Computed values

When CaMoO4 (I41/a) is measured, the band gap is 3.79 eV (tetragonal scheelite, powder, UV-vis diffuse reflectance). According to DFT-HSE06, powellite (calcium molybdate) has a calculated band gap of 4.86 eV.
At the r²SCAN+D3(BJ) level, GeSn2S5Se [P3m1] shows a calculated band gap of 0.68 eV.
At the DFT-PBEsol level, cubic Pb₂AlTaO₆ [Fm3̄m] shows a calculated band gap of 2.62 eV.
At the GW (G₀W₀@r²SCAN) level, orthorhombic Zr₂TiSiO₈ [C222] shows a calculated band gap of 4.52 eV.
According to PBEsol+D3(BJ), orthorhombic CdSnS₃ [Pnma] has a calculated band gap of 0.00 eV.
According to DFT (LDA), ZnCd2C3N6 [C2/m] (-1% biaxial strain in the (010) plane) has a calculated band gap of 2.11 eV.
According to GAM, Ga5As2Sb3 [Imm2] has a calculated band gap of 0.00 eV.
At the GW (G₀W₀@r²SCAN) level, vacancy-ordered double perovskite cesium hafnium bromide [Fm3̄m] shows a calculated band gap of 5.80 eV.
At the BEEF-vdW level, cubic ScRu₂Ga [Fm3̄m] (using the ScCu₂Ga cell parameters) shows a calculated band gap of 0.00 eV.
According to DFT-HSE06, monoclinic AgSbS [C2/m] has a calculated band gap of 0.29 eV.
At the HSE12 level, cubic KVCl₆ [F4̄3m] shows a calculated band gap of 2.38 eV.
According to DFT-HSE06, BaMoF6 [R-3] (remark: doubtful) has a calculated band gap of 2.20 eV.
According to HISS+SOC, tetragonal TaSbO₅ [P4/nmm] has a calculated band gap of 5.18 eV.
At the r²SCAN+rVV10 level, RuSi2 [I4/mcm] (on the lattice of CoSi2) shows a calculated band gap of 0.00 eV.
At the DFT-HSE06 level, rhombohedral Li₂RuGa₃ [R3̄m] shows a calculated band gap of 0.00 eV.
According to vdW-DF2, Cd3ZnSe4 [Amm2] (remark: doubtful: the gap is so narrow that the bands may be crossed or inverted) has a calculated band gap of 0.06 eV.
At the DFT-HSE06 level, triclinic Nb₃VSe₁₀ [P1] shows a calculated band gap of 0.00 eV.
At the DFT-PBEsol level, monoclinic magnesium hafnate [C2/m] shows a calculated band gap of 3.05 eV.
At the DSH level, tetragonal K₂NaSbO₄ [I4̄] shows a calculated band gap of 7.00 eV.
According to DFT-r2SCAN, monoclinic Mg₅NbO₆ [C2/m] (remark: doubtful: a missing or small moment may come from starting with too little spin, or none) has a calculated band gap of 0.00 eV.
At the DFT-HSE06 level, monoclinic Au₃Cu₂ [C2/m] shows a calculated band gap of 0.00 eV.
According to DFT-HSE06, monoclinic SrZrSi₂O₇ [C2] has a calculated band gap of 6.47 eV.
According to GW (G₀W₀@HSE06), BeZn2Te3 [P3m1] has a calculated band gap of 3.05 eV.
Experimentally, RuGe (P213) has a band gap of 0.15 eV (B20 cubic, ceramic, electrical resistivity). According to r²SCAN0, FeSi-type RuGe (remark: doubtful) has a calculated band gap of 1.37 eV.
At the DFT-HSE06 level, rhombohedral MgMoCl₆ [R3̄] (remark: doubtful) shows a calculated band gap of 1.20 eV.
According to DFT-HSE06, trigonal Pd₉InSb₂ [P3̄m1] (+6.75% [0001]/[11̄00] shear strain) has a calculated band gap of 0.00 eV.
According to optPBE-vdW, orthorhombic AlB₂N₃ [Imm2] ([010] axis strained uniaxially by -1%) has a calculated band gap of 3.31 eV.
According to GW (G₀W₀@PBEsol), triclinic Bi₃SbSi₂O₁₀ [P1] has a calculated band gap of 3.78 eV.
According to PBEsol+DMFT, tetragonal Ta₂MnFeRu₄ [I4/mmm] has a calculated band gap of 0.00 eV.
Experiment gives unstrained AlLa (Cmcm) a band gap of 0 eV (a metal, no gap). According to r²SCAN+D3(BJ), cubic AlLa [Pm3̄m] (using the MgLa cell parameters) has a calculated band gap of 0.00 eV.
At the DFT-HSE06 level, monoclinic InGaTlSb₃ [Cc] shows a calculated band gap of 0.00 eV.
According to DFT-HSE06, orthorhombic LaZn₂AlGe [Imm2] has a calculated band gap of 0.00 eV.